DFT results

LDA run on Nb₂VRh (P4/mmm) finished: volume = 15.1 Å³/atom
r2SCAN run on SnSi₅ (P2/m) finished: volume = 22.2 Å³/atom
r2SCAN run on ordered Mg₀.₇₅Zn₀.₂₅O (P3m1), (0001) biaxial strain, ε = +0.75% finished: volume = 11.9 Å³/atom
BLYP run on Rh₃Pd (I4/mmm) finished: volume = 15.2 Å³/atom
PBEsol run on KMgBi (P4/nmm) finished: volume = 33.0 Å³/atom
mBEEF run on La7Zn (Fm-3m) finished: volume = 32.2 Å³/atom
optB88-vdW run on α-stannous sulfide finished: volume = 25.1 Å³/atom [lab value: volume 24.31 Å³/atom (diffraction)]
BLYP run on Ba₃BeN₂O (P4/mmm) finished: volume = 21.8 Å³/atom
mBEEF run on Ca₂ZnF₆ (P3̄m1) finished: volume = 12.1 Å³/atom
LDA run on CdSn₂ZnTe₄ (C2/m) finished: volume = 27.4 Å³/atom
r2SCAN+D3(BJ) run on CsRb₂TaTe₄ (I4̄2m) finished: volume = 43.7 Å³/atom
PBEsol run on InSnSb (P6₃mc), under uniaxial strain of +1.2% in the [0001] direction finished: volume = 29.0 Å³/atom
HSE06 run on potassium nitrite (Cm) finished: volume = 19.0 Å³/atom [lab value: volume 18.41 Å³/atom (diffraction)]
PET-OMAD-S (machine-learned potential) run on MgPb₃Sn₂Te₆ (P3m1) finished: volume = 31.3 Å³/atom
PBEsol run on GeSi2 (P-3m1) finished: volume = 20.8 Å³/atom
r2SCAN run on Al₃BP₃N (Pmm2) finished: volume = 15.6 Å³/atom
r2SCAN0+SOC run on Ba₄SbBiO (I4mm) finished: volume = 37.0 Å³/atom
PET-OMat-S (machine-learned potential) run on Co2Fe3 (C2/m) finished: volume = 11.4 Å³/atom
r2SCAN+rVV10 run on WIr (I4₁/amd) finished: volume = 14.9 Å³/atom [lab value: WIr (Pmma): volume 14.78 Å³/atom (diffraction)]
HSE06 run on Ti₃RhCo₂ (P4/mmm) (remark: doubtful) finished: volume = 14.0 Å³/atom
r2SCAN+SOC run on SrAg₂Cu (R3m) finished: volume = 23.4 Å³/atom
PBEsol run on CdZnSe2 (R3m), +1% biaxial strain in the (0001) plane finished: volume = 25.5 Å³/atom
PBEsol run on SrPd₃PtAg (R3m) finished: volume = 17.9 Å³/atom
PBEsol run on ferroelectric lithium metaniobate (R3c), (0001) biaxial strain, ε = +1% finished: volume = 10.7 Å³/atom [lab value: unstrained LiNbO3 (R3c): volume 10.62 Å³/atom (300 K, diffraction)]
SCAN run on MgLaGa2 (P4/mmm) finished: volume = 23.1 Å³/atom
SevenNet-0 (machine-learned potential) run on SrRhGe₃ (I4mm), external pressure of 5 GPa finished: volume = 19.6 Å³/atom
optPBE-vdW run on ZrSSe (P2₁/m) finished: volume = 25.3 Å³/atom
r2SCAN+D3(BJ) run on ordered Si₀.₅Sn₀.₅ (P6̄m2), external pressure of 1 GPa finished: volume = 26.4 Å³/atom
PBEsol run on cubic perovskite lithium metatantalate finished: volume = 12.1 Å³/atom [lab value: LiTaO3 (R3c): volume 10.56 Å³/atom (diffraction)]
PBEsol run on ZrMo₂AlN₄ (P3m1) finished: volume = 12.2 Å³/atom
r2SCAN+D3(BJ)-ATM run on HfTaV4 (F-43m) finished: volume = 15.3 Å³/atom
optB88-vdW run on ordered Hg₀.₂₅Cd₀.₇₅O (Pmmm), under uniaxial strain of -1.5% in the [010] direction finished: volume = 13.8 Å³/atom